BiSbTe3 (C2/m); PBE+D3(BJ) (remark: doubtful); average DOS within approximately ±0.2 eV of the Fermi level 0.040 states/eV per atom
hafnium titanium oxide (HfTi3O8) (P2), biaxially strained by +3% in the (001) plane; GLLB-SC; directionally averaged hole effective mass (harmonic mean) 1.861 m_e
tantalum silicide (TaSi) (Fm-3m); rev-vdW-DF2 (remark: without LO-TO splitting); top zone-centre optical mode 360 cm⁻¹
CuPt-ordered In2PAs (R3m), +0.5% uniaxial strain along [0001]; GFN1-xTB (tight binding); strain energy per atom 0.141 meV/atom; uniaxial normal stress (compression negative) 0.346 GPa
indium scandium nitride (InScN2) (Cm), lattice parameters set to InGaN2 values; DFT (PBEsol); bulk modulus 206 GPa
theta-Al2O3, biaxially strained by -1.5% in the (001) plane; DFT-LDA; electron effective mass 0.44 m_e
Ni-Cu compound Ni2Cu3 (C2/m); optB88-vdW (remark: doubtful: the average over energy may be far from the value at the Fermi level itself, and can even change the other way); average DOS within approximately ±0.2 eV of the Fermi level 0.769 states/eV per atom
LaNdO3 (P3m1), +1% biaxial strain in the (0001) plane; DFT (PBE); largest atomic spin magnetic moment 2.800 μ_B; strain energy per atom 2.041 meV/atom; mean in-plane stress σ∥ (positive = tensile) 2.177 GPa
alpha-AlH3, biaxially strained by -1.6% in the (0001) plane; r2SCAN meta-GGA; electron effective mass 0.34 m_e
indium gallium aluminum arsenide (InGaAlAs3) (P3m1); DFT (PBE); heat of formation -0.33 eV/atom
tetragonal SrTiO3 (I4/mcm), biaxially strained by -2% in the (001) plane; rigid-ion Morse (force field) (remark: doubtful; without LO-TO splitting); top zone-centre optical mode 730 cm⁻¹ [lab value: unstrained SrTiO3 (cubic perovskite, Pm-3m): highest zone-centre phonon 544 cm⁻¹ (single crystal, 300 K, infrared ellipsometry)]
beta-NiZn (Pm-3m); vdW-DF-cx (remark: doubtful: the average over energy may be far from the value at the Fermi level itself, and can even change the other way); average DOS within approximately ±0.4 eV of the Fermi level 0.469 states/eV per atom
GaB2N3 (Cmcm), lattice parameters set to AlB2N3 values; TPSS; calculated Eg 2.56 eV
WS2 (P63/mmc), +3.6% biaxial strain in the (0001) plane, other dimensions held; DFT (PBE); electron effective mass 0.41 m_e
TiMo3CN3 (P3m1), biaxially strained by -2.25% in the (11-20) plane; r2SCAN meta-GGA; lattice strain perpendicular to the (11-20) planes 1.655 %
tungsten molybdenum sulfide (WMoS4), sheet; HSE06@PBE; ionization energy 5.98 eV
Ca-Cd-Zn compound CaCdZn (Ima2), biaxially strained by -1.5% in the (001) plane; PET-OMAD-S (machine-learned potential); strain energy per atom 3.225 meV/atom; mean in-plane stress σ∥ (positive = tensile) -1.475 GPa
HfZrGe2O8 (I-4); PBEsol+U; calculated direct band gap 3.976 eV
TiGeO4 (P-4m2), 2 GPa; DFT-LDA; calculated Eg 1.75 eV
NiFePBr, sheet; DFT-LDA (remark: without LO-TO splitting); top zone-centre optical mode 457 cm⁻¹
potassium lanthanum ruthenium oxide (KLaRu2O6) (P4/mmm), [100]–[001] shear strain: +6.75%; DFT (PBE) (remark: doubtful); spin polarisation near the Fermi level 13.45 %; largest atomic spin magnetic moment 0.341 μ_B
barium lead phosphide (BaPb2P2) (P-3m1); DFT (PBEsol); density ρ 6.812 g cm⁻³; ⟨dNN⟩ 2.863 angstrom; cell parameter a 4.190 angstrom; unit cell dimension c 9.838 angstrom; Pb-site bond length averaged over the 4 nearest neighbours 3.058 angstrom
sodium mercury phosphide (NaHgP) (P6_3mc); r2SCAN meta-GGA; V/N 25.5 A^3/atom
titanium cobalt germanide (Ti4Co7Ge6) (Im-3m), [110]–[001] shear strain: +2.25%; DFT (PBEsol); strain energy per atom 2.433 meV/atom; shear component of the stress tensor 2.719 GPa
technetium nitride (TcN) (Pm-3m), 1.5 GPa; DFT (PBE); average DOS within approximately ±0.2 eV of the Fermi level 0.658 states/eV per atom
CoF2 (P42/mnm), +1.6% biaxial strain in the (001) plane, other dimensions held; DFT-LDA; magnetic moment 1.00 μ_B/atom
zirconium titanium silicide (ZrTiSi2) (Pmn2_1), biaxially strained by +1.2% in the (001) plane; DFT (PBE); cell parameter a 3.773 angstrom; b lattice parameter 6.851 angstrom; unit cell dimension c 5.151 angstrom; density ρ 4.871 g cm⁻³; ⟨dNN⟩ 2.561 angstrom; minimum first-shell coordination distance d_min of Si 2.462 angstrom
indium gallium nitride (InGaN2) (P3m1), -1% uniaxial strain parallel to [0001]; GFN1-xTB (tight binding); strain energy per atom 0.685 meV/atom; uniaxial normal stress (compression negative) -1.442 GPa
magnesium zinc oxide (MgZnO2) (P3m1), biaxially strained by -0.75% in the (0001) plane; DFT (PBEsol); lowest zone-centre optic mode frequency (negative when imaginary) 128.4 cm⁻¹; ε∞ (isotropic average) 3.787; orientationally averaged refractive index in the long-wavelength limit 1.946
magnesium tin tantalum oxide (MgSnTa2O8) (Amm2); HSE06 hybrid DFT; calculated Eg 3.63 eV
chromium molybdenum oxide (Cr2MoO9) (P4/mmm); AM05; V/N 12.3 A^3/atom
CsCl-type TlI; B3PW91; calculated Eg 2.79 eV [lab value: TlI (Cmcm): band gap 2.8 eV]